DFT results

crystal, symmetry, lab value, functional, remark, heat of formation [eV atom⁻¹]
cubic IrCoCuAl, "F-43m, no. 216", -, hybrid DFT (HSE06), -, -0.41
monoclinic Tl2BaCd2O4, "C2/m, no. 12", -, MACE-MPA-0+D3(BJ) (machine-learned potential), -, -1.29
hexagonal Cu3C, "P6_322, no. 182", -, vdW-DF-C09, -, 0.62
orthorhombic CaCuAg, "Imma, no. 74", -, DFT (LDA), doubtful: it includes the strain energy of another functional's geometry, -0.13
orthorhombic V3CN2, "Immm, no. 71", -, BEEF-vdW, -, -0.78
orthorhombic TiSi (titanium monosilicide), "Cmcm, no. 63", TiSi (Pnma): formation enthalpy -145 kJ/mol (direct reaction calorimetry), PET-MAD-S 1.6 (machine-learned potential), -, -0.80
tetragonal ordered Zr0.5Ti0.5Au4, "P4/m, no. 83", -, PET-OMAD-S (machine-learned potential), -, -0.40
rhombohedral RaPdI6, "R-3m, no. 166", -, DFT (r2SCAN), -, -1.00
rhombohedral Y6NbS12, "R-3, no. 148", -, MACE-MPA-0 (machine-learned potential), -, -1.73
Cd2YBiO6, R3, -, DFT (r2SCAN), -, -1.83
BaSrTa2N2S4, I4mm, -, DFT (LDA), doubtful: it includes the strain energy of another functional's geometry, -1.42
hexagonal Hf2PdN, "P6_3/mmc, no. 194", -, PET-MAD-S 1.6 (machine-learned potential), -, -1.18